Simulation summary

compound; symmetry; case; method; remark; result; observed
trigonal MgZn3Te4; P3m1; -; evGW0@r²SCAN; -; computed bandgap energy 2.71 eV; MgZn3Te4 (alloy, F-43m): band gap = 2.4 eV (UV-vis-NIR transmittance)
monoclinic Ba2Sn3O8; C2/m; -1.5% biaxial strain in the (001) plane; SevenNet-l3i5 (machine-learned potential); -; V/N 16.6 A^3/atom; -
tetragonal CuInSn; P42/mmc; -; PET-OMat-S (machine-learned potential); -; Debye temperature derived from elastic moduli 187.9 K; -
θ-Al2O3; C2/m; at 6 GPa; DFT (PBEsol); -; V/N 9.2 A^3/atom; Al2O3 (C2/m) at ambient pressure: volume = 9.37 Å³/atom (diffraction)
PbGe; Pmm2; on the lattice of SnGe; r²SCAN+SOC; -; computed bandgap energy 0.00 eV; -
CaZnOTe; P63mc; -; r2SCAN meta-GGA; -; hole conductivity effective mass (directional harmonic mean) 0.331 mₑ; -
hexagonal TaNbCN; P63mc; -; MACE-MPA-0 (machine-learned potential); -; "c44 128.0 GPa; Poisson's ratio (Hill) 0.318; longitudinal wave velocity of the polycrystalline aggregate 6.728 km s⁻¹; transverse sound velocity v_t of the polycrystalline aggregate 3.475 km s⁻¹; Debye temperature derived from elastic moduli 521.0 K"; -
L12 CrNi3; Pm-3m; -; MEAM (force field); without LO-TO splitting; top zone-centre optical mode 276 cm^-1; -